{"formula": "AlAgLi2", "sg": "F-43m", "case": "Zn-on-Al substitution, 1 in 8", "xc": "PW91", "substitution energy [eV]": 0.2}
{"formula": "CuAgSrSi", "sg": "R3m", "case": "(11-20) facet, 6.3 Å film", "xc": "GGA-PBEsol", "density of states within about 0.2 eV of the Fermi level [states/eV per atom]": 0.442}
{"formula": "PtCuAl3", "sg": "P3m1", "xc": "EAM (force field)", "remark": "doubtful: it relaxed to a cell whose proportions differ from the given one's by over 8%", "lowest optical phonon at the zone centre (negative if imaginary) [cm⁻¹]": 61.59}
{"formula": "beta-Sn3N4", "case": "S-on-N substitution (site 2 of 2), 1 in 16", "xc": "SevenNet-0 (machine-learned potential)", "substitution energy [eV]": -0.4}
{"formula": "WP2", "sg": "Cmc21", "xc": "GGA-PBE", "lattice constant a [Å]": 3.188, "lattice constant b [Å]": 11.21, "lattice constant c [Å]": 5.003, "observed": "a = 3.165, c = 4.973 Å (beta, orthorhombic, Cmc21 setting, on the paper's own axes)"}
{"formula": "HfTiN2", "sg": "Pmmn", "case": "(001) surface, 18.7 Å film", "xc": "r2SCAN+SOC", "density of states within about 0.2 eV of the Fermi level [states/eV per atom]": 0.455}
{"formula": "AlGa3In2As3P3", "sg": "P1", "xc": "GGA-PBE", "density [g/cm³]": 4.523, "mean distance to the nearest neighbour [Å]": 2.448, "lattice constant a [Å]": 5.770, "lattice constant b [Å]": 5.785, "lattice constant c [Å]": 9.090, "mean distance from As to its 4 nearest neighbours [Å]": 2.539}
{"formula": "Ta2O5", "sg": "Cmmm", "case": "(010) facet, 6.6 Å film", "xc": "GGA-PBE", "electron affinity [eV]": 3.7, "observed": "Ta2O5 (phase not stated): electron affinity 3.3 eV"}